First-principles data

formula & space group & method & remark & result & experiment \\
\hline
Al3 Si1 Sn1 Y2 & Cm & PET-OMAD-S (machine-learned potential) & - & polycrystalline shear modulus in the Voigt-Reuss-Hill approximation 46.72 GPa; Young's modulus (Voigt–Reuss–Hill average) 116.4 GPa & - \\
ordered PtIn1.5Al0.5 & Cmmm & PET-OMat-S (machine-learned potential) & - & polycrystalline shear modulus in the Voigt-Reuss-Hill approximation 26.71 GPa; Young's modulus (Voigt–Reuss–Hill average) 73.00 GPa; VRH Poisson's ratio 0.367; polycrystalline longitudinal elastic wave velocity vl 3.584 km s⁻¹; transverse wave speed cT in a polycrystalline solid 1.645 km s⁻¹; Debye temperature from elastic constants 198.9 K & - \\
Cd2In2AlGaO8 & R3m & DFT-PBEsol & - & polycrystalline shear modulus in the Voigt-Reuss-Hill approximation 37.64 GPa; Young's modulus (Voigt–Reuss–Hill average) 104.7 GPa; c11 212.4 GPa; c12 121.9 GPa; c13 124.8 GPa; c33 272.8 GPa & - \\
C5 Mo1 Nb1 Si3 & Cm & PET-MAD-S 1.6 (machine-learned potential) & - & polycrystalline shear modulus in the Voigt-Reuss-Hill approximation 81.58 GPa; Young's modulus (Voigt–Reuss–Hill average) 214.3 GPa; largest normal-mode wavenumber at the simulation cell's Brillouin-zone center 778.5 cm-1; mixing enthalpy with respect to Imm2 Nb2Si3C5 and Imm2 Mo2Si3C5 5.434 meV atom⁻¹; VRH Poisson's ratio 0.313; polycrystalline longitudinal elastic wave velocity vl 7.935 km s⁻¹ & - \\
Al1 Ga2 In1 Sb4 & P-42m & PET-OMAD-S (machine-learned potential) & - & polycrystalline shear modulus in the Voigt-Reuss-Hill approximation 25.71 GPa; Young's modulus (Voigt–Reuss–Hill average) 65.54 GPa; largest normal-mode wavenumber at the simulation cell's Brillouin-zone center 305.1 cm-1; mixing enthalpy with respect to P-43m Al3InSb4 and P-43m InGa3Sb4 1.893 meV atom⁻¹; VRH Poisson's ratio 0.275; Vickers hardness predicted by an empirical model 3.883 GPa & - \\
N5 Nb1 Ti4 & Immm & PET-OMAD-S (machine-learned potential) & - & polycrystalline shear modulus in the Voigt-Reuss-Hill approximation 150.4 GPa; Young's modulus (Voigt–Reuss–Hill average) 381.4 GPa; VRH Poisson's ratio 0.268; polycrystalline longitudinal elastic wave velocity vl 8.768 km s⁻¹; transverse wave speed cT in a polycrystalline solid 4.937 km s⁻¹; Debye temperature from elastic constants 771.1 K & - \\
Bi1 Cu1 O3 & R-3c & MACE-MPA-0 (machine-learned potential) & - & polycrystalline shear modulus in the Voigt-Reuss-Hill approximation 33.60 GPa; Young's modulus (Voigt–Reuss–Hill average) 88.21 GPa; c11 147.8 GPa; c12 87.91 GPa; c13 54.53 GPa; c33 78.05 GPa & - \\
Ag4 Mg1 Pb3 Pt4 & Pmm2 & EAM (force field) & doubtful: it relaxed to a cell whose proportions differ from the given one's by over 8% & polycrystalline shear modulus in the Voigt-Reuss-Hill approximation 24.28 GPa; Young's modulus (Voigt–Reuss–Hill average) 66.87 GPa; largest normal-mode wavenumber at the simulation cell's Brillouin-zone center 231.6 cm-1; VRH Poisson's ratio 0.377; polycrystalline longitudinal elastic wave velocity vl 3.056 km s⁻¹; transverse wave speed cT in a polycrystalline solid 1.358 km s⁻¹ & - \\
In2GaSb3 & Imm2 & PET-OMAD-S (machine-learned potential) & - & polycrystalline shear modulus in the Voigt-Reuss-Hill approximation 22.04 GPa; Young's modulus (Voigt–Reuss–Hill average) 56.79 GPa; VRH Poisson's ratio 0.289; Vickers hardness predicted by an empirical model 3.327 GPa; polycrystalline longitudinal elastic wave velocity vl 3.618 km s⁻¹; transverse wave speed cT in a polycrystalline solid 1.972 km s⁻¹ & - \\
ordered Zn0.5Cd0.5O & P4/mmm & DFT-r2SCAN & - & polycrystalline shear modulus in the Voigt-Reuss-Hill approximation 60.39 GPa; Young's modulus (Voigt–Reuss–Hill average) 161.5 GPa; mixing enthalpy with respect to Fm-3m CdO and Fm-3m ZnO 116.6 meV atom⁻¹; VRH Poisson's ratio 0.337; polycrystalline longitudinal elastic wave velocity vl 5.712 km s⁻¹; transverse wave speed cT in a polycrystalline solid 2.832 km s⁻¹ & - \\
Al6 O13 Sr4 & I-43m & SevenNet-l3i5 (machine-learned potential) & - & polycrystalline shear modulus in the Voigt-Reuss-Hill approximation 30.22 GPa; Young's modulus (Voigt–Reuss–Hill average) 81.02 GPa; c11 123.0 GPa; c12 65.47 GPa; c44 31.22 GPa; largest normal-mode wavenumber at the simulation cell's Brillouin-zone center 859.1 cm-1 & - \\
Ga1 In1 N3 Sc1 & Cm & MACE-MPA-0 (machine-learned potential) & - & polycrystalline shear modulus in the Voigt-Reuss-Hill approximation 50.32 GPa; Young's modulus (Voigt–Reuss–Hill average) 132.9 GPa; largest normal-mode wavenumber at the simulation cell's Brillouin-zone center 617.9 cm-1 & - \\
Al1 Ga1 In2 Sb4 & P3m1 & MACE-MPA-0 (machine-learned potential) & - & polycrystalline shear modulus in the Voigt-Reuss-Hill approximation 20.98 GPa; Young's modulus (Voigt–Reuss–Hill average) 54.30 GPa; c11 72.23 GPa; c12 33.46 GPa; c13 24.41 GPa; c33 86.84 GPa & - \\
zinc-blende GaAs & F-43m & vdW-DF-cx & - & polycrystalline shear modulus in the Voigt-Reuss-Hill approximation 39.96 GPa; Young's modulus (Voigt–Reuss–Hill average) 99.64 GPa; c11 102.7 GPa; c12 46.99 GPa; c44 50.91 GPa; VRH Poisson's ratio 0.247 & shear modulus = 46.6 GPa, Young's modulus = 118 GPa, C11 = 119 GPa (300 K), C12 = 53.5 GPa (293 K), C44 = 59.5 GPa (298 K), Poisson's ratio = 0.23 \\
ordered CaSi0.25Ge1.75 & R3m & PET-OMat-S (machine-learned potential) & - & polycrystalline shear modulus in the Voigt-Reuss-Hill approximation 38.09 GPa; Young's modulus (Voigt–Reuss–Hill average) 90.47 GPa; largest normal-mode wavenumber at the simulation cell's Brillouin-zone center 298.7 cm-1; mixing enthalpy with respect to R-3m CaSi2 and R-3m CaGe2 4.267 meV atom⁻¹; VRH Poisson's ratio 0.187; polycrystalline longitudinal elastic wave velocity vl 4.993 km s⁻¹ & - \\
Au1 Pt1 & P4/mmm & EAM (force field) & - & polycrystalline shear modulus in the Voigt-Reuss-Hill approximation 40.95 GPa; Young's modulus (Voigt–Reuss–Hill average) 114.9 GPa; enthalpy of mixing ΔH_mix with respect to pure Fm-3m platinum and Fm-3m gold 47.12 meV atom⁻¹; VRH Poisson's ratio 0.403; polycrystalline longitudinal elastic wave velocity vl 3.634 km s⁻¹; transverse wave speed cT in a polycrystalline solid 1.465 km s⁻¹ & - \\